Computed values

Crystal; Space group; Case; Functional; Result; observed
Tl₂HgSnTe₄; I4̄2m, No. 121; -; r²SCAN+rVV10; volume 33 Å³ per atom; volume = 31.54 Å³/atom (175 K, diffraction)
SbAsSe₃; Pnma, No. 62; -; r²SCAN+rVV10; "density 5.58 g/cm³; energy above competing phases 14 meV/atom; cohesive energy 2.99 eV/atom"; -
CuMg₃O₄(100) surface; I4/mmm, No. 139; -; r²SCAN; work function 3.8 eV; -
Zr3Pd4Sb4; I-42m; -; r²SCANh; formation energy -0.9 eV per atom; -
Ca2Sb2O7; Imma; -; diffusion Monte Carlo on cohesion (with LDA's fixed nodes); cohesive energy by diffusion Monte Carlo 5.06 eV per atom; -
Sc5Te4; I4/m; (310) surface; r²SCAN; surface energy 0.5 J/m²; -
V₂MnNi; Fm3̄m, No. 225; -; r²SCAN; "largest atomic moment 1.75 μB; magnetisation 0.60 T; size of the spin polarisation at Fermi level 50 %; lead of parallel spins over the best other order -58 meV per magnetic atom"; -
orthorhombic chromium orthovanadate; Cmcm, No. 63; -; PBEsol+DMFT at 600 K, paramagnetic; "largest instantaneous local moment along one axis by DMFT 3.05 μB; paramagnet's largest lasting local moment along one axis by DMFT 2.90 μB; gap of the paramagnet by DMFT 2.09 eV"; optical gap = 2.62 eV (from a Tauc plot for direct transitions, at room temperature, by optical absorption, on a pressed polycrystalline pellet)